{"formula": "MgV2O4", "sg": "I41/amd", "experiment": "ordered moment = 0.7 μB (for V, neutron diffraction)", "xc": "r2SCAN-L", "largest spin moment on one atom [μB]": 1.695}
{"formula": "Sc6In2N", "sg": "Fm-3m", "case": "(111) surface, 5.1 Å film", "xc": "DFT (LDA)", "work function [eV]": 4.09}
{"formula": "AgAu₅Ge₂ (silver gold germanide)", "sg": "Amm2", "xc": "DFT-PBEsol", "density [g/cm³]": 14.93, "mean distance to the nearest neighbour [Å]": 2.833, "lattice constant a [Å]": 4.878, "lattice constant b [Å]": 5.757, "lattice constant c [Å]": 9.808, "mean distance from Ag to its 12 nearest neighbours [Å]": 2.901}
{"formula": "Ti-V-Cu compound Ti₂V₃Cu", "sg": "R3̄m", "xc": "DFT-HSE06", "calculated band gap [eV]": 0.00}
{"formula": "Cu₂CdSnS₂Se₂", "sg": "Fmm2", "case": "substitutional Te on the Se site, 1/8 substitution", "xc": "HSE12s+SOC", "remark": "doubtful", "calculated widest gap near the Fermi level [eV]": 0.994}
{"formula": "La₅CSe₄", "sg": "I4", "case": "neutral H interstitial, simulation box of 40 atoms", "xc": "DFT-PBEsol", "density of states within about 0.4 eV of the Fermi level [states/eV per atom]": 0.467}
{"formula": "ordered In₀.₅Ga₀.₅S", "sg": "C2/c", "xc": "DFT (LDA)", "hole mass (harmonic mean over directions) [m_e]": 0.564}
{"formula": "Zr₂Ta₃NbN₂ (zirconium tantalum niobium nitride)", "sg": "P4mm", "xc": "DFT-PBEsol", "volume [Å³/atom]": 15.0}
{"formula": "SrYSb (strontium yttrium antimonide)", "sg": "I4/mmm", "case": "substitutional P on the Sb site, 25% P substitution", "xc": "DFT-HSE06", "density of states within about 0.4 eV of the Fermi level [states/eV per atom]": 0.768}
{"formula": "InS (indium monosulfide)", "sg": "R3̄m", "case": "2D form, 3L", "xc": "r2SCAN+D3(BJ)", "cleavage energy [J/m2]": 0.28}
{"formula": "Sr-Mg-Au compound Sr₂MgAu", "case": "(110)-oriented slab, thickness ≈ 8 Å, indices referred to the ordered cell", "xc": "v2-sregTM", "work function [eV]": 2.68}
{"formula": "Hf₄NO", "sg": "P1̄", "case": "neutral vacant Hf site (next to 1 N and 2 O), 36-atom host supercell, chemical potentials taken from the elemental phases", "xc": "DFT-PBEsol", "formation energy [eV]": 3.37}
{"formula": "L12 TiRh₃", "case": "substitutional Bi on the Ti site, 1/8 substitution", "xc": "PET-OMat-S (machine-learned potential)", "substitution energy [eV]": 2.82}
{"formula": "Na₂TlInS₄ (sodium thallium indium sulfide)", "sg": "P2/m", "case": "substitutional As on the S site (next to 2 In, 3 Na and 1 Tl), 1/16 substitution", "xc": "DFT-r2SCAN", "lattice constant a [Å]": 6.681, "lattice constant b [Å]": 3.933, "lattice constant c [Å]": 7.038, "mean distance from the doped site to its 6 nearest neighbours [Å]": 2.895, "change in volume per atom [%]": 1.278}
{"formula": "YScAsTe", "sg": "Cm", "xc": "DFT-PBEsol", "formation energy [eV/atom]": -1.45}
{"formula": "MnCr₂TaO₈ (manganese chromium tantalum oxide)", "sg": "Cmmm", "case": "(0 1 0) surface plane, thickness t = 9.6 Å", "xc": "DFT-PBEsol", "remark": "not the ground state", "surface energy [J/m2]": 0.83}
{"formula": "Sc₄S (scandium sulfide)", "sg": "R3̄m", "case": "(101̄1) surface plane, thickness t = 11.7 Å", "xc": "DFT-PBEsol", "density of states within about 0.2 eV of the Fermi level [states/eV per atom]": 1.300}
{"formula": "Sb₂Se₂Te", "sg": "R3m", "case": "substitutional Ga on the Sb site (next to 6 Se), 1/14 substitution", "xc": "DFT-HSE06", "calculated widest gap near the Fermi level [eV]": 0.658, "calculated gap between filled and empty levels [eV]": 0.658}
{"formula": "Pt2Ni3", "sg": "R-3m", "case": "Pd substituting for Pt, 1 in 14", "xc": "DFT-r2SCAN", "substitution energy [eV]": 0.14}
{"formula": "Gd-Pt-In compound GdPt₂In", "sg": "P6₃/mmc", "case": "(101̄0) surface plane, thickness t = 7.9 Å", "xc": "MACE-MPA-0 (machine-learned potential)", "surface energy [J/m2]": 1.48}
{"formula": "TiWO₃ (titanium tungsten oxide)", "sg": "C2/m", "case": "(0 0 1) surface plane, thickness t = 13.3 Å", "xc": "DFT-r2SCAN", "surface energy [J/m2]": 1.08}
{"formula": "NbRuP (niobium ruthenium phosphide)", "sg": "Pnma", "xc": "r2SCAN+D3(BJ)-ATM", "volume [Å³/atom]": 14.0}
{"formula": "Sn₂Te₃ (tin telluride)", "sg": "R3̄m", "case": "substitutional Br on the Te site (3-fold site), 1/21 substitution", "xc": "MS-B86bl", "remark": "doubtful: it includes the strain energy of another functional's geometry", "substitution energy [eV]": -0.44}
{"formula": "Pd₆SnTe₂ (palladium tin telluride)", "sg": "I4mm", "xc": "HSE12s", "density of states within about 0.2 eV of the Fermi level [states/eV per atom]": 0.342}
{"formula": "Na₃Ca₃AlP₄ (sodium calcium aluminum phosphide)", "sg": "P6₃mc", "case": "substitutional Sb on the P site (4-fold site), 1/16 substitution", "xc": "TASK", "calculated widest gap near the Fermi level [eV]": 2.328, "calculated gap between filled and empty levels [eV]": 2.328}
{"formula": "Ag-In-Sn compound Ag₂In₂Sn", "sg": "P4/mbm", "case": "(1 0 1) surface plane, thickness t = 6.1 Å", "xc": "DFT-r2SCAN", "surface energy [J/m2]": 0.39}
{"formula": "Ba₂ScPd₄Sb₃ (barium scandium palladium antimonide)", "sg": "P4̄m2", "case": "neutral vacant Ba site, simulation box of 30 atoms", "xc": "r2SCAN+SOC", "density of states within about 0.4 eV of the Fermi level [states/eV per atom]": 0.552}
{"formula": "V-Ru-Ni-Ga compound VRuNiGa", "sg": "I4̄m2", "xc": "MACE-MPA-0 (machine-learned potential)", "elastic constant C44 [GPa]": 84.29, "Poisson's ratio (Hill average)": 0.361}
{"formula": "thortveitite-type manganese pyrophosphate", "case": "substitutional Bi on the Mn site, 1/8 substitution", "xc": "DFT (LDA)", "remark": "not the ground state", "net spin moment of the cell [μB]": 36, "largest spin moment on one atom [μB]": 4.839}
{"formula": "Hf3ZrBi2As2", "sg": "P3m1", "case": "Pb substituting for As (next to 6 Hf), 1 in 8", "xc": "OFR2", "density of states within about 0.4 eV of the Fermi level [states/eV per atom]": 0.380}
{"formula": "Sc2AsSb", "sg": "R-3m", "xc": "OFR2", "remark": "doubtful: it includes the strain energy of another functional's geometry", "formation energy [eV/atom]": -1.26}
{"formula": "FeSi2", "sg": "Cmce", "experiment": "band gap = 0.85 eV (β, direct)", "xc": "DFT (LDA)", "calculated widest gap near the Fermi level [eV]": 0.700, "calculated gap between filled and empty levels [eV]": 0.700}